Simulation summary

IrCoNiAl [F-43m] | RPBE | magnetic moment 0.57 μ_B/atom
Cs2FCl [P4/mbm] | PBEsol | formation energy per atom -2.30 eV atom⁻¹
AlCu2Ni [Cmmm] | PBE | a-axis lattice constant 5.082 Å | unit cell dimension b 7.128 Å | c 2.714 Å | mass density 7.189 g/cc | avg. NN distance rNN 2.541 Å
Si3Sn [P3m1], +1.2% [1-100] uniaxial strain | GFN1-xTB (tight binding) (remark: without LO-TO splitting) | highest-frequency Γ mode without LO–TO splitting 446 cm-1
Pt4CuAl10 [I4/mmm], +1.2% uniaxial strain along [110] | PBE | cell volume per atom 17.3 Å³/atom
BC2Cr3 [P63mc] | PBE | a-axis lattice constant 3.378 Å | c 11.55 Å
tetrataenite (FeNi), at 6 gigapascals | PBEsol | a-axis lattice constant 2.442 Å | c 3.509 Å | mass density 9.086 g/cc | avg. NN distance rNN 2.442 Å | shortest center-to-vertex distance in the Ni coordination polyhedron 2.442 Å | longest Ni bond length in the first coordination shell 2.462 Å [lab value: FeNi (tetrataenite, P4/mmm) at ambient pressure: density 8.28 g/cm³; FeNi (tetrataenite, tetraauricupride type, P4/mmm) at ambient pressure: a = 2.533, c = 3.582 Å (primitive tetragonal cell, Z=1)]
GeSiTi2 [Pmmm], +2% equibiaxial strain in (001) | PBE | cell volume per atom 15.6 Å³/atom
Nb4S3Se5 [Cm] | PBE+D3(BJ) | mass density 5.858 g/cc | avg. NN distance rNN 2.510 Å | a-axis lattice constant 25.31 Å | unit cell dimension b 3.379 Å | c 5.862 Å | lattice parameter β (conventional cell) 102.7 deg
CaCu2Si2 [I4/mmm], at 8 gigapascals | LDA | cell volume per atom 14.4 Å³/atom [lab value: CaCu2Si2 (I4/mmm) at ambient pressure: volume 16.32 Å³/atom (diffraction)]
γ′-Co3Ta, -1.5% equibiaxial strain in (110) | optB88-vdW | density of states within about 0.2 eV of the Fermi energy 0.994 states/eV per atom | mean Fermi speed 2.568 10⁵ m/s | strain energy 8.552 meV/atom | average in-plane stress (σxx + σyy)/2 (tensile > 0) -8.361 GPa
LaCo2GeSi [P4/nmm] | PBE | cell volume per atom 16.5 Å³/atom